Formula & Symmetry & Method & Result & measured \\
\hline
BaAg$_2$S$_2$ & P$\bar{3}$m1 & HSE06 hybrid DFT & theoretical direct band gap 1.97 eV & - \\
Ag$_2$MgGeSe$_4$ & I$\bar{4}$2m & HSE06 hybrid DFT & theoretical direct band gap 1.16 eV & - \\
Tl$_4$BSe$_3$Br & R3m & r2SCAN meta-GGA & theoretical direct band gap 1.84 eV & - \\
InSnCl$_3$ & Pnma & HSE06 hybrid DFT & theoretical direct band gap 3.54 eV; theoretical band gap including spin-orbit coupling 3.40 eV & - \\
monoclinic Cu$_2$SiS$_3$ & - & r2SCAN+rVV10 & theoretical direct band gap 1.65 eV & band gap 2.56 eV (powder) \\
KCuO$_2$ & Cmcm & HSE06 hybrid DFT & theoretical direct band gap 3.35 eV & - \\
MgMn3S4 & Pm-3m & HSE06 hybrid DFT & theoretical direct band gap 3.30 eV & - \\
NaScF$_4$ & Cc & HSE06 hybrid DFT & theoretical direct band gap 8.49 eV & - \\
Pb$_3$Po$_2$Se & P$\bar{3}$m1 & HSE06 hybrid DFT & theoretical direct band gap 0.65 eV & - \\
CsBaIrH$_6$ & F$\bar{4}$3m & HSE06 hybrid DFT & theoretical direct band gap 4.24 eV & - \\
La$_2$SiO$_4$Se & Pbcm & HSE06 hybrid DFT & theoretical direct band gap 3.83 eV; density ρ 5.77 g/cm^3; E$_{hull}$ (compound itself excluded from the hull) -24 meV/atom & density 5.813 g/cm³ (orthorhombic, single crystal, 111 K, calculated from X-ray cell) \\
Li2PbGeS4 & I-42m & r2SCAN meta-GGA & theoretical direct band gap 2.69 eV & - \\
NbSeS3 & P1 & HSE06 hybrid DFT & theoretical direct band gap 1.40 eV & - \\
WTeO$_5$ & P2$_1$ & HSE06 hybrid DFT & theoretical direct band gap 3.52 eV & - \\
CeThN$_2$Te & P3m1 & HSE06 hybrid DFT & theoretical direct band gap 1.26 eV & - \\
SrVO$_3$F & Pnma & HSE06 hybrid DFT & theoretical direct band gap 4.55 eV & - \\
Cs2MgSiO4 & I-4 & HSE06 hybrid DFT & theoretical direct band gap 5.99 eV & - \\
CuAlCl$_4$ & P$\bar{4}$2c & r2SCAN+rVV10 & theoretical direct band gap 3.24 eV & optical gap 4.3 eV (powder, diffuse reflectance edge) \\
Na$_4$SnGe$_2$S$_6$ & C2 & r2SCAN meta-GGA & theoretical direct band gap 2.03 eV & - \\
Pb$_2$(NO$_3$)F$_3$ & Cm & HSE06 hybrid DFT & theoretical direct band gap 4.97 eV & - \\
ordered PbZr$_{0.5}$Ti$_{0.5}$O$_3$ & I4mm & HSE06 hybrid DFT & theoretical direct band gap 3.87 eV & - \\
ZnPd(CN)4 & P42/mcm & r2SCAN meta-GGA & theoretical direct band gap 4.66 eV & - \\
YCd$_4$O(BO$_3$)$_3$ & Cm & HSE06 hybrid DFT & theoretical direct band gap 3.90 eV & - \\
Hf$_2$N$_2$Se & Immm & HSE06 hybrid DFT & theoretical direct band gap 2.94 eV & - \\